{"compound": "gallium niobate (GaNbO₄)", "space_group": "P4̄m2", "method": "B3LYP", "computed smallest direct gap [eV]": 3.949}
{"compound": "GeSi₂N₄", "space_group": "P2₁/m", "system": "+2% uniaxial strain along [010]", "method": "DFT-PBEsol", "hole mass (harmonic mean over directions) [m_e]": 1.068, "uniaxial stress, positive in tension [GPa]": 8.507}
{"compound": "Ca₂ZrPbO₆", "space_group": "P4/mmm", "method": "SevenNet-l3i5 (machine-learned potential)", "shear modulus (Hill average) [GPa]": 62.88, "Young's modulus (Hill average) [GPa]": 163.0, "elastic constant C11 [GPa]": 214.8, "elastic constant C12 [GPa]": 115.8, "elastic constant C13 [GPa]": 70.40, "elastic constant C33 [GPa]": 256.1}
{"compound": "PaOBr3", "space_group": "C2/m", "system": "+1.2% shear strain between [100] and [010]", "method": "r2SCAN+D3(BJ)", "remark": "without LO-TO splitting", "highest zone-center phonon frequency [cm⁻¹]": 579}
{"compound": "MoNbS₂Se₂", "space_group": "P6̄m2", "system": "on the lattice of MoReS2Se2", "method": "PBE+D3(BJ)", "mean distance to the nearest neighbour [Å]": 2.479, "mean distance from the Nb site to its 6 nearest neighbours [Å]": 2.558}
{"compound": "Sr₂NiP₂O₈", "space_group": "C2/m", "method": "DFT-r2SCAN", "net magnetic moment [μB per atom]": 0.00}
{"compound": "InGaAlP₃", "space_group": "Cm", "system": "+1.6% biaxial strain in the (100) plane, other dimensions held", "method": "rev-vdW-DF2", "mean electron effective mass [electron masses]": 0.11}
{"compound": "Heusler VFe₂Al", "method": "DFT-PBEsol", "bulk modulus [GPa]": 239}
{"compound": "SbI3", "system": "sheet, -1.6% biaxial strain in its plane", "method": "DFT-PBEsol", "remark": "without LO-TO splitting", "highest zone-center phonon frequency [cm⁻¹]": 185}
{"compound": "ZrHf3Si4", "space_group": "Pmm2", "method": "DFT-PBEsol", "density [g/cm³]": 8.981, "mean distance to the nearest neighbour [Å]": 2.721, "lattice constant a [Å]": 3.880, "lattice constant b [Å]": 7.652, "lattice constant c [Å]": 4.603, "mean distance from the Hf site to its 10 nearest neighbours [Å]": 2.886}
{"compound": "ordered Sn₀.₇₅Si₀.₂₅O₂", "space_group": "Cmmm", "system": "at 5 GPa", "method": "DFT-PBE", "longest distance from Sn to its first shell of neighbours [Å]": 2.094, "change in volume [%]": -2.434}
{"compound": "beryllium (Be)", "space_group": "P6₃/mmc", "method": "DFT-PBE", "density of states within about 0.2 eV of the Fermi level [states/eV per atom]": 0.068, "energy relative to the bcc structure [meV/atom]": -103.0}
{"compound": "bismuth telluride (Bi₂Te₃)", "system": "atomically thin sheet, +0.5% biaxial strain in its plane", "method": "PET-OMat-S+D3(BJ) (machine-learned potential)", "lowest optical phonon at the zone centre (negative if imaginary) [cm⁻¹]": 36.89}
{"compound": "rutile-type vanadium(II) fluoride", "system": "+1% biaxial strain in the (001) plane", "method": "DFT-PBE", "mean electron effective mass [electron masses]": 0.55}
{"compound": "wurtzite zinc sulfide", "method": "PET-MAD-S 1.6 (machine-learned potential)", "shear modulus (Hill average) [GPa]": 33.11, "Young's modulus (Hill average) [GPa]": 86.66, "elastic constant C11 [GPa]": 122.1, "elastic constant C12 [GPa]": 56.36, "elastic constant C13 [GPa]": 45.05, "elastic constant C33 [GPa]": 142.5, "experiment": "shear modulus 33.3 GPa (single crystal), Young's modulus 87.3 GPa (single crystal), C11 124 GPa (wurtzite (2H), single crystal, 298 K), C12 66.3 GPa, C13 46 GPa (single crystal, ultrasonic), C33 140 GPa (single crystal, ultrasonic)"}
{"compound": "ordered Hf₀.₅Zr₀.₅S₂", "space_group": "Pmmn", "method": "DFT-PBE", "volume [Å³ per atom]": 20.6}
{"compound": "cubic vanadium carbide", "method": "rVV10", "density of states within about 0.2 eV of the Fermi level [states/eV per atom]": 0.598, "mean Fermi velocity [10⁵ m/s]": 4.441, "shear modulus (Hill average) [GPa]": 201.9, "Young's modulus (Hill average) [GPa]": 493.1, "elastic constant C11 [GPa]": 609.2, "elastic constant C12 [GPa]": 137.7, "experiment": "shear modulus 163 GPa (polycrystal, 298 K), Young's modulus 430 GPa (polycrystal, ultrasonic)"}
{"compound": "ordered In₀.₄Al₀.₆P₀.₄As₀.₆", "space_group": "R3m", "method": "DFT-r2SCAN", "lattice constant a [Å]": 4.073, "lattice constant c [Å]": 50.02, "density [g/cm³]": 4.140, "mean distance to the nearest neighbour [Å]": 2.453}
{"compound": "Hf₂Nb₂VN₅", "space_group": "I4/mmm", "method": "DFT-PBEsol", "net magnetic moment [μB per atom]": 0.09}
{"compound": "CsCl-type GdAg", "method": "r2SCAN+rVV10", "remark": "without LO-TO splitting", "highest zone-center phonon frequency [cm⁻¹]": 112}
{"compound": "Ti₅Nb₂N₇", "space_group": "C2/m", "method": "PET-OMat-S (machine-learned potential)", "remark": "without LO-TO splitting", "highest zone-center phonon frequency [cm⁻¹]": 596}
{"compound": "NiCu₃As₂", "space_group": "P4̄m2", "method": "SCAN", "remark": "doubtful: it includes the strain energy of another functional's geometry", "formation energy [eV per atom]": -0.09}
{"compound": "Ga5AlSb6", "space_group": "P3m1", "method": "optB88-vdW", "formation energy [eV per atom]": -0.17}
{"compound": "K2NiF4-type distrontium ruthenate", "system": "+0.8% biaxial strain in the (001) plane", "method": "DFT-PBE", "lattice constant a [Å]": 3.912, "lattice constant c [Å]": 12.81, "density [g/cm³]": 5.762, "mean distance to the nearest neighbour [Å]": 2.130, "shortest distance from Sr to its first shell of neighbours [Å]": 2.438, "longest distance from Sr to its first shell of neighbours [Å]": 2.773, "experiment": "unstrained Sr2RuO4 (I4/mmm): a = 3.863, c = 12.718 Å (5 K, neutron powder diffraction); unstrained Sr2RuO4 (K2NiF4 type, I4/mmm): density 5.911 g/cm³"}